Compound & Space group & System & Method & Remark & Result & observed \\
\hline
weissbergite (TlSbS2) & P-1 & on the r2SCAN+rVV10 structure & GGA-PBEsol & on the structure from r²SCAN+rVV10, of the electrons alone, at long wavelengths & refractive index n 3.29; double refraction 0.647 & - \\
tetragonal V$_{5}$Si$_{3}$ & - & - & rev-vdW-DF2 & - & E$_{f}$ -0.57 eV/atom & formation enthalpy -395 kJ/mol \\
Cs & Im-3m & - & r2SCAN+D4 & - & compression modulus 2 GPa & bulk modulus 2 GPa (300 K) \\
BaLa2In2S7 & Pbam & - & BEEF-vdW & - & volume 25.4 Å³ per atom & - \\
CdCl2-type NiCl$_{2}$ & - & - & vdW-DF3-opt2 & in its own antiferromagnetic order & magnetic moment per atom 0.00 μ_B/atom & - \\
UO2 & Fm-3m & on the r2SCAN+U structure & HISS & - & theoretical smallest direct band-gap energy E$_{g}$,dir 3.96 eV & band gap 2.1 eV (fluorite (cubic), single crystal, spectroscopic ellipsometry) \\
monoclinic La$_{2}$O$_{2}$(SO$_{4}$) & C2/c & - & r2SCANh & - & theoretical smallest direct band-gap energy E$_{g}$,dir 6.62 eV & band gap 5.3 eV (monoclinic) \\
monoclinic Zn$_{2}$MoO$_{4}$(SeO$_{3}$) & P2$_{1}$ & - & BLYP & it relaxed far from the starting structure & E$_{f}$ -1.58 eV/atom & - \\
rhombohedral LiCa$_{3}$OsO$_{6}$ & R$\bar{3}$c & - & rVV10 & - & spin moment of osmium 1.26 μ_B & ordered moment 2.2 μB (for Os, neutron powder diffraction) \\
beta-K$_{2}$CrO$_{4}$ & - & - & r2SCAN0 & of the electrons alone, at long wavelengths & refractive index n 1.60; double refraction 0.0176 & refractive index 1.722 (tarapacaite, α, orthorhombic, single crystal, at 589 nm) \\
hexagonal LuMnO$_{3}$ & P6$_{3}$cm & - & optB86b-vdW & - & magnetic moment per atom 0.27 μ_B/atom & - \\
brannerite-type MgV$_{2}$O$_{6}$ & C2/m & - & SCAN & - & theoretical band-gap energy 2.97 eV & - \\
tetragonal Cs$_{2}$Hg$_{6}$S$_{7}$ & P4$_{2}$nm & - & LDA & - & theoretical band-gap energy 0.61 eV & band gap 1.63 eV (tetragonal) \\
hexagonal RbSc(SeO$_{3}$)$_{2}$ & P6$_{3}$mc & - & optB88-vdW & - & volume 16.5 Å³ per atom & volume 16.57 Å³/atom (298 K, diffraction) \\
orthorhombic BaLa$_{2}$In$_{2}$Se$_{7}$ & Pbam & - & vdW-DF-cx & - & E$_{f}$ -1.48 eV/atom & - \\
cubic DyNiSb & F$\bar{4}$3m & - & BEEF-vdW & - & volume 21.7 Å³ per atom & volume 20.92 Å³/atom (diffraction) \\
baryte (BaSO$_{4}$) & - & - & optB86b-vdW & - & theoretical band-gap energy 6.25 eV & - \\
zinc-blende AlN & - & - & HSE06+D3 & - & long-wavelength transverse optical (TO) phonon frequency 687 1/cm & zone-centre TO phonon 655 cm⁻¹ (zincblende) \\
9R-BaRuO3 & R-3m & - & HSE06 & - & magnetic moment per atom 0.13 μ_B/atom & BaRuO3 (3C cubic perovskite, Pm-3m): saturation moment per atom 0.16 μB \\
cubic K$_{2}$Te & Fm$\bar{3}$m & - & SCAN & - & unit-cell edge length a 8.150 Å & a = 8.168 Å (antifluorite) \\
rock-salt RbBr & Fm-3m & on the r2SCAN+rVV10 structure & G₀W₀@r2SCAN, plus r2SCAN's shift by spin-orbit coupling & - & theoretical smallest direct band-gap energy E$_{g}$,dir 7.25 eV & band gap 7.4 eV (rocksalt) \\
Heusler Ru2MnGa & Fm-3m & - & RPBE & - & volume 13.7 Å³ per atom & - \\
anti-CdI2-type Ta$_{2}$C & - & - & r2SCAN-L & - & volume 13.9 Å³ per atom & volume 13.77 Å³/atom (293 K, diffraction) \\
tetragonal TlSe & I4/mcm & - & LDA & - & E$_{f}$ -0.23 eV/atom & formation enthalpy -14.57 kcal/mol (298 K) \\